{"formula": "fergusonite LuNbO4", "sg": "C2/c", "case": "+2% uniaxial strain along [010]", "xc": "HSE12s+SOC", "theoretical band gap [eV]": 5.61}
{"formula": "In₂Ga₅P₆Sb", "sg": "R3m, No. 160", "xc": "r2SCAN", "theoretical band gap [eV]": 0.29}
{"formula": "FePt5", "sg": "Cmmm", "case": "spins ferromagnetic", "xc": "N12", "theoretical band gap [eV]": 0.00}
{"formula": "W₃MoS₈", "sg": "Imm2, No. 44", "xc": "HSE06", "theoretical band gap [eV]": 1.47, "measured": "Mo0.25W0.75S2 (alloy, P63/mmc): optical gap 1.9 eV (1 layer, reflectance contrast at room temperature)"}
{"formula": "Zn₂GeSiAs₄", "sg": "I4̄2m, No. 121", "xc": "PBEsol", "theoretical band gap [eV]": 0.00}
{"formula": "beryllium diphosphide (BeP₂)", "sg": "P2₁/c, No. 14", "case": "at 10 GPa", "xc": "HSE06", "theoretical band gap [eV]": 1.60}
{"formula": "YRu₂Cd₃", "sg": "P6/mmm, No. 191", "xc": "HSE06", "theoretical band gap [eV]": 0.00}
{"formula": "nitrogen oxychloride (NOCl)", "sg": "Pnma, No. 62", "case": "at 2 GPa", "xc": "HSE06+D3", "theoretical band gap [eV]": 2.67}
{"formula": "Fe2Co7Pt3", "sg": "Cm", "case": "-1% biaxial strain in the (001) plane", "xc": "HSE12s", "theoretical band gap [eV]": 0.00}
{"formula": "La₂AgAs₂O", "sg": "C2/m, No. 12", "xc": "B3PW91", "theoretical band gap [eV]": 0.83}
{"formula": "Ag3In2", "sg": "P-3m1", "xc": "r2SCAN-L", "theoretical band gap [eV]": 0.00}
{"formula": "Cs₄NiPtSe₄", "sg": "Cm, No. 8", "xc": "HSEsol", "theoretical band gap [eV]": 2.01}
{"formula": "Pd4Cu", "sg": "I4/m", "xc": "PBEsol+DMFT", "theoretical band gap [eV]": 0.00}
{"formula": "Pb₄S₂SeTe", "sg": "R3̄m, No. 166", "case": "R-3m order with 20% unlike pairs", "xc": "r2SCAN", "theoretical band gap [eV]": 0.66}
{"formula": "BeCaO₂", "sg": "I4̄2d, No. 122", "xc": "RS-DDH", "theoretical band gap [eV]": 7.61}
{"formula": "Ca₂Hg₃Cu₂", "sg": "C2/m, No. 12", "xc": "LDA", "theoretical band gap [eV]": 0.00}
{"formula": "TiTaO₄", "sg": "C2/m, No. 12", "xc": "LDA", "theoretical band gap [eV]": 0.00}
{"formula": "FeCo3Si2", "sg": "C2/m", "xc": "HSE06", "remark": "doubtful", "theoretical band gap [eV]": 0.00}
{"formula": "ScBiO4", "sg": "Cmmm", "xc": "LDA", "theoretical band gap [eV]": 0.33}
{"formula": "CuGaOSe", "sg": "P3m1, No. 156", "case": "at 10 GPa", "xc": "HSE03", "theoretical band gap [eV]": 0.70}
{"formula": "Sr₂Mn₄GaSi₃", "sg": "Amm2, No. 38", "xc": "r2SCAN", "theoretical band gap [eV]": 0.00}
{"formula": "BeHg₄Te₅", "sg": "I4̄, No. 82", "case": "+2.4% biaxial strain in the (001) plane, other dimensions held", "xc": "HSE06", "theoretical band gap [eV]": 0.44}
{"formula": "stannite-type Cu₂ZnGeTe₄", "case": "+1% biaxial strain in the (110) plane", "xc": "HSE06", "theoretical band gap [eV]": 0.26}
{"formula": "HfTiSn₄Al₆", "sg": "I4̄2m, No. 121", "xc": "r2SCAN", "theoretical band gap [eV]": 0.00}
{"formula": "Ti₄AuHgC₂", "sg": "P6̄m2, No. 187", "xc": "r2SCAN", "theoretical band gap [eV]": 0.00}
{"formula": "HfZr₂S₆", "sg": "P3̄1m, No. 162", "xc": "r2SCAN+D3(BJ)", "theoretical band gap [eV]": 1.21}
{"formula": "octachloronaphthalene (C₁₀Cl₈)", "sg": "P2₁/c, No. 14", "xc": "SOGGA", "theoretical band gap [eV]": 2.12}
{"formula": "Au₆AgAl₂", "sg": "Fmmm, No. 69", "xc": "HSE06", "theoretical band gap [eV]": 0.00}
{"formula": "Ti", "sg": "P6/mmm", "case": "+1% uniaxial strain along [0001]", "xc": "WC", "theoretical band gap [eV]": 0.00, "measured": "unstrained Ti (hexagonal): band gap 0 eV (a metal, no gap)"}
{"formula": "B2Br3I3", "sg": "Pm", "xc": "DD-RSH-CAM", "theoretical band gap [eV]": 5.65}
{"formula": "AgHg₂InSe₄", "sg": "C2, No. 5", "xc": "GAM", "theoretical band gap [eV]": 0.00}
{"formula": "strontium hafnate (SrHfO₃)", "sg": "Cmcm, No. 63", "xc": "optB88-vdW", "theoretical band gap [eV]": 3.98, "measured": "SrHfO3 (cubic perovskite, Pm-3m): band gap 6.1 eV"}